Simulation summary

With HISS, we obtain for the monoclinic Ge1 Si5 (001) surface (P2/c) (12.3 Å slab, dangling bonds saturated with H) a theoretical minimum direct energy gap of 2.039 eV.

Calculations on the (100) surface of Cu2InAlTe4 (I-42m) (12.2 Å film) with hybrid DFT (HSE06) yield a theoretical minimum direct energy gap of 1.489 eV.

With GW (G₀W₀@r²SCAN), we obtain for the (001) face of cubic CsBH4 (cesium tetrahydroborate) (F-43m) (d_slab = 3.6 Å) (remark: doubtful) a theoretical minimum direct energy gap of 8.983 eV.

Calculations on the monoclinic ordered Sn0.25Ge0.75 (100) surface (C2) (10.4 Å slab, dangling bonds saturated with H) with DFT (r2SCAN) yield a theoretical minimum direct energy gap of 1.056 eV.

Calculations on the (001) face of lisiguangite (CuPtBiS3) (d_slab = 6.2 Å) with hybrid DFT (HSE06) yield a theoretical minimum direct energy gap of 1.790 eV.

With HSEsol, we obtain for the orthorhombic Ga3 N1 P2 (010) surface (Imm2) (d_slab = 10.9 Å) a theoretical minimum direct energy gap of 1.096 eV.

With DFT (LDA), we obtain for rhombohedral La1 Rb1 S2 (R-3m) a theoretical minimum direct energy gap of 2.672 eV.

With HISS, we obtain for the (010) surface of MgZn3S4 (Cm) (9.6 Å film) a theoretical minimum direct energy gap of 4.376 eV. Experimentally, Zn0.75Mg0.25S (alloy, P63mc) has a band gap of 3.95 eV (film, 300 K, optical transmission).

With HSE12, we obtain for monoclinic Ag1 Br4 Cl1 Pb2 (C2/m) a theoretical minimum direct energy gap of 3.346 eV.

With hybrid DFT (HSE06), we obtain for the (100) surface of Fr2TaOCl5 (I4mm) (14.2 Å film) a theoretical minimum direct energy gap of 4.106 eV.

With HISS, we obtain for the monoclinic O4 Sn1 Zr1 (110) surface (C2/c) (d_slab = 9.2 Å) a theoretical minimum direct energy gap of 5.279 eV.

Calculations on tetragonal As1 O5 Ta1 (P4/n) with TPSS yield a theoretical minimum direct energy gap of 4.253 eV.